Calculated properties

rhombohedral InF3 (R-3c) was studied in r2SCAN+rVV10 (remark: or more), where its energy of the next band above the CBM at the same k-point, relative to the CBM equals 5.00 eV and its minimum energy separation to the next conduction band for states near the CBM equals 5.00 eV.
Sb impurity in Cu at 350 °C and −1.5 GPa was studied in GGA-PBEsol (remark: positive pressure is hydrostatic tension), where its E_b(solute–vacancy) equals 0.483 eV and its exchange barrier E_ex equals 0.459 eV.
Within GGA-PBE, BaAu2 (P6/mmm) is found to have a formation enthalpy of -0.76 eV per atom.
When LiBr·H2O (Cmcm) is measured, the volume is 12.80 Å³/atom (diffraction). Within r²SCAN, orthorhombic LiBr·H2O (Cmcm) is found to have a volume of 12.7 Å3/atom.
CrB-type NiB(111) surface (spin polarization neglected) was studied in GGA-PBE, where its electron work function equals 5.23 eV.
rhombohedral CsLaS2 (R-3m) was studied in r2SCAN+rVV10, where its magnetization M equals 0.00 Bohr magnetons per atom.
SnS doped to 10^18.46 cm⁻³ with sodium and grown at 340 °C with the anion chemical potential a fraction 1 of the way from the anion-poor to the anion-rich limit was studied in HSE (33% exact exchange) defect energies in mass action (remark: an upper limit), where its log₁₀ of the charge carried by compensating defects in e per cm³ equals 12.
The (0001) surface of BaTh3Au2Ge4 (R-3m) (another cut) was studied in r²SCAN, where its γ_surf equals 1.06 J m-2.